First-principles data

tetragonal Ca3BN3 [P4/mmm] | HSE06 hybrid DFT | calculated direct band gap: 1.32 eV
cubic BaLaMgRuO6 [F-43m] | HSE06 hybrid DFT | calculated direct band gap: 2.42 eV
orthorhombic ScInTe3 [Cmc2_1] | HSE06 hybrid DFT | calculated direct band gap: 1.43 eV | calculated Eg (with SOC): 1.02 eV | density: 5.12 g/cc | energy relative to competing phases: 12 meV per atom
rhombohedral ordered PbSe0.25S0.75 [R-3m] | HSE06 hybrid DFT | calculated direct band gap: 0.78 eV
Ge(TeO3)2 [P21/c] | HSE06 hybrid DFT | calculated direct band gap: 5.45 eV | calculated Eg (with SOC): 5.30 eV
Bi2MgO4 [C2/m] | HSE06 hybrid DFT | calculated direct band gap: 3.74 eV
thortveitite-type magnesium pyroarsenate [C2/m] | HSE06 hybrid DFT | calculated direct band gap: 5.52 eV
orthorhombic cadmium orthovanadate [Cmce] | HSE06 hybrid DFT | calculated direct band gap: 4.51 eV | density: 5.40 g/cc | energy relative to competing phases: 11 meV per atom
low-pressure magnesium boron nitride | r2SCANh | calculated direct band gap: 2.51 eV | density: 2.42 g/cc | energy relative to competing phases: 19 meV per atom; vs experiment: density = 2.39 g/cm³ (hexagonal, Mg3BN3(I), low-pressure phase)
hexagonal potassium hexafluoromanganate(IV) [P6_3mc] | HSE06 hybrid DFT | calculated direct band gap: 5.85 eV | density: 3.02 g/cc | energy relative to competing phases: -57 meV per atom; vs experiment: density = 2.93 g/cm³ (hexagonal, pycnometry)
monoclinic lithium zirconate [C2/c] | HSE06 hybrid DFT | calculated direct band gap: 5.52 eV; vs experiment: smallest direct gap = 5.5 eV (powder, UV-vis diffuse reflectance)
rhombohedral AuScS2 [R-3m] | HSE06 hybrid DFT | calculated direct band gap: 3.12 eV | density: 5.53 g/cc | energy relative to competing phases: 15 meV per atom